First-principles data

Calculations on vacancy-ordered double perovskite TiRb2I6 with r2SCAN+rVV10 yield a theoretical density of 4.54 g/cm^3, a decomposition energy (negative if stable) of -29 meV/atom and a cohesive energy per atom of 2.96 eV/atom. When Fe2O3 (α, corundum, R-3c) is measured, the ordered moment is 5 μB (for Fe, approximate, neutron diffraction). When Fe2O3 (γ (maghemite)) is measured, the saturation magnetisation is 0.52 T (saturation). With r2SCAN+U, we obtain for tetragonal Fe2O3 (P4_2/ncm) a max. atomic moment of 3.60 μ_B, a magnetic polarization J of 0.00 T and an energetic preference for ferromagnetism over the lowest-lying alternative ordering of -364 meV per magnetic atom. With r2SCAN linear response, we obtain for Sr2NiO2Cl2 (I4/mmm) a linear-response magnon bandwidth W of 114 meV, a Weiss temperature from linear-response exchange parameters of -369 K, a spin-wave velocity vsw from linear-response theory of 50.5 km s⁻¹ and a T_N^MFA (linear response) of 398 K. When Ti2Cu2Eu2Ba2O11 (P4/mmm) is measured, the volume is 12.52 Å³/atom (diffraction). With DFT (r2SCAN), we obtain for tetragonal Ti2Cu2Eu2Ba2O11 (P4/mmm) a V/N of 13 A^3/atom. Calculations on monoclinic VNa4O4F (P2_1) with DFT-PBE yield a formation energy from the elements of -2.3 eV/atom. Experimentally, InPd2La2 (P4/mbm) has a bulk modulus of 48 GPa (linear compressibilities under hydrostatic pressure). Calculations on tetragonal InPd2La2 (P4/mbm) with DFT (r2SCAN) yield a K0 of 75 GPa. With DD-r2SCANH with spin-orbit coupling, we obtain for trigonal GaAsO3 (P-31c) a bandgap difference (lowest direct − fundamental, DD-r2SCANH) of 0.12 eV. With DFT (r2SCAN), we obtain for orthorhombic Cd2Tl2Te3 (Cmc2_1) a theoretical density of 6.85 g/cm^3, a decomposition energy (negative if stable) of 11 meV/atom and a cohesive energy per atom of 2.34 eV/atom. With DFT (r2SCAN), we obtain for cubic SnAu2Y (Fm-3m) a V/N of 21 A^3/atom. With r2SCAN+rVV10, we obtain for orthorhombic CuLa2CsS4 (Cmcm) a theoretical density of 4.65 g/cm^3, a decomposition energy (negative if stable) of -14 meV/atom and a cohesive energy per atom of 5.18 eV/atom. With hybrid DFT (HSE06), we obtain for tetragonal BeLu2B2O7 (P-42_1m) a formation energy from the elements of -3.2 eV/atom. Calculations on tetragonal ZnRbSb2 (I4/mmm) with DFT (r2SCAN) yield a theoretical density of 5.04 g/cm^3, a decomposition energy (negative if stable) of 55 meV/atom, a cohesive energy per atom of 2.16 eV/atom and a N(EF) of 0.29 per eV per atom. Calculations on monoclinic TaLiS3 (Cm) with DFT (r2SCAN) yield a computed min. direct gap of 0.83 eV. Calculations on tetragonal CuNiBaP4 (I-4m2) with DFT (r2SCAN) yield a formation energy from the elements of -0.7 eV/atom. With DFT (r2SCAN), we obtain for monoclinic Ag4Li2O3 (C2/m) a formation energy from the elements of -0.8 eV/atom. Calculations on trigonal MgCa2Br6 (P-31m) with r2SCAN+rVV10 yield a formation energy from the elements of -2.1 eV/atom.